First-principles data

Crystal & Symmetry & System & Functional & Remark & Theoretical electronic band gap [eV] & measured \\
\hline
CuNiSn2 & P21/m, No. 11 & - & PBEsol+DMFT & - & 0.00 & - \\
Cu2MoTaTi2 & P4mm, No. 99 & - & PBEsol & - & 0.00 & - \\
Mg4Pd2SrY & Amm2, No. 38 & - & HSE06 & - & 0.00 & - \\
BaHfP2O8 & P-3m1 & - & DD-RSH-CAM & - & 8.50 & - \\
CaC2N2S2 & C2/c & - & HSE06 & - & 4.64 & - \\
Ga3N6Sc2Y & Cm, No. 8 & - & LDA & - & 0.83 & - \\
Cs2Rb2Mg4Sb3As & I4mm & - & r²SCAN & - & 1.47 & - \\
CoCu3 & Cmcm, No. 63 & parallel spin configuration & HSE06 & - & 0.00 & - \\
NbO4Sc & P-4m2, No. 115 & - & DD-RSH-CAM & - & 3.99 & NbO4Sc (P2/c): optical gap 4.8 eV (from a fit with excitons, not a Tauc plot, at room temperature, by diffuse reflectance, on a powder) \\
BrCoTe & P21/m, No. 11 & - & rev-vdW-DF2 & - & 0.34 & - \\
Mo2SSeTe2 & P3m1, No. 156 & - & N12-SX & doubtful & 0.41 & - \\
Co3MoNi3Ta & Amm2, No. 38 & - & LDA & - & 0.00 & - \\
Ag4S6SeTeTl4 & P1, No. 1 & - & mBJ & - & 0.18 & - \\
IrLaPd & Imma, No. 74 & biaxial ε_∥ = +1.5%, (001) plane & HSE06 & - & 0.00 & - \\
AgCu3S8Si2Zn2 & C2, No. 5 & - & PBEsol & - & 1.16 & - \\
Li4O5U & I4/m, No. 87 & under biaxial strain of +2.25% in the (001) plane, other dimensions fixed & rev-vdW-DF2 & - & 2.09 & - \\